Mn6IrNi in P4/mmm, #123 by LDA -> mean atomic volume 11 Å³ per atom
Si3CGe2 in P3m1, #156 by GGA-PBEsol -> mean atomic volume 17 Å³ per atom
ordered Ga0.5Al0.5As0.5Sb0.5 in P3m1, #156 by PET-OMAD-S (machine-learned potential) -> mean atomic volume 26 Å³ per atom
hexagonal Ti3Sn by GGA-PBEsol -> mean atomic volume 17 Å³ per atom
alpha-tin monoxide, -2.25% (001) biaxial strain by PBE+rVV10L -> mean atomic volume 17 Å³ per atom; vs expt.: unstrained SnO (P4/nmm): volume = 17.48 Å³/atom (diffraction)
HfPtS2Se2 in Pm, #6 by PBE+D3(BJ) -> mean atomic volume 21 Å³ per atom
C15 MgZn2 in Fd-3m, #227, input symmetry: R32, No. 155 by MACE-MPA-0 (machine-learned potential) -> mean atomic volume 17 Å³ per atom; vs expt.: MgZn2 (P63/mmc): volume = 16.23 Å³/atom (diffraction)
PbCdSeTe in Amm2, at 8 GPa by GGA-PBE -> mean atomic volume 27 Å³ per atom
Mo2CoS4 in C2/m, #12 by PET-OMat-S (machine-learned potential) -> mean atomic volume 15 Å³ per atom; vs expt.: volume = 15.82 Å³/atom (diffraction)
wurtzite beryllium oxide, uniaxially strained by -1.6% along [0001] by PBEsol+D3(BJ) -> mean atomic volume 7 Å³ per atom; vs expt.: unstrained BeO (P63mc): volume = 6.90 Å³/atom (diffraction)
InGaNSb in P3m1, #156 by PBE+D3(BJ) -> mean atomic volume 22 Å³ per atom
CdIn2GeO6 in P-6m2, at 2.5 GPa by GGA-PBEsol -> mean atomic volume 13 Å³ per atom